Compound; Symmetry; Case; experimental value; Functional; Remark; Highest Γ-point phonon frequency [cm^-1]
LaRh2Si2N; I4/mmm; (100) biaxial strain, ε = +3%; -; DFT-r2SCAN; without LO-TO splitting; 849
L21 ZrPd2Al; -; (001) biaxial strain, ε = +2%; -; DFT-HSE06; without LO-TO splitting; 259
InGa3AsSb3; R3m; -; -; DFT-PBEsol; without LO-TO splitting; 243
ZnIn2GeN4; I-42m; -; -; DFT-HSE06; without LO-TO splitting; 717
HfZrS4; P2/m; -2% uniaxial strain along [010]; -; r2SCAN+D3(BJ); without LO-TO splitting; 352
Ca2GaIO6; R3; -; -; DFT-PBEsol; without LO-TO splitting; 686
TiMo7; Cmmm; -; -; DFT-PBEsol; without LO-TO splitting; 302
ZnBr3; C2; -; -; HSE12; without LO-TO splitting; 223
IrSiGe; Pmn2_1; -; -; DFT-PBEsol; without LO-TO splitting; 447
Cs2Sn2PSb; P3m1; -; -; SOGGA11; without LO-TO splitting; 232
B5N3PAs; Imm2; +0.75% [001]/[100] shear strain; -; DFT-PBEsol; without LO-TO splitting; 1022
NbMnRuIr; F-43m; (111) biaxial strain, ε = +0.5%; -; DFT-r2SCAN; without LO-TO splitting; 236
Ir2Ni; P-3m1; -; -; DFT-HSE06; without LO-TO splitting; 262
Al2PNbO8; Cmmm; -; -; r2SCAN+D3(BJ); without LO-TO splitting; 927
K2Mg2Si2O7; P-31m; at 1.5 GPa; -; DFT-r2SCAN; without LO-TO splitting; 945
TiCuAl2; P4mm; -; -; DFT-r2SCAN; without LO-TO splitting; 332
CGe2Si5; P3m1; -; -; DFT-PBEsol; without LO-TO splitting; 627
ordered Ta0.5Nb0.5Al3; P4/mmm; -; -; DFT-HSE06; without LO-TO splitting; 362
K2InI5; C2; -; -; DFT-PBEsol; without LO-TO splitting; 174
P4O2S2TeSe; Cm; -; -; rVV10; without LO-TO splitting; 727
NaLi2P; Fm-3m; -; -; vdW-DF-cx; without LO-TO splitting; 363
Mg2Zn3Al; R-3m; (0001) biaxial strain, ε = +1.6%; -; PET-OMAD-S (machine-learned potential); without LO-TO splitting; 356
BaIrSiO6; P312; uniaxial strain ε = +1% along [11-20]; -; SevenNet-l3i5 (machine-learned potential); without LO-TO splitting; 696
cubic lanthanum ferrite; Pm-3m; -; LaFeO3 (Pnma): highest zone-centre phonon 641.9 cm⁻¹ (powder, 80 K, Raman); DFT-r2SCAN; without LO-TO splitting; 624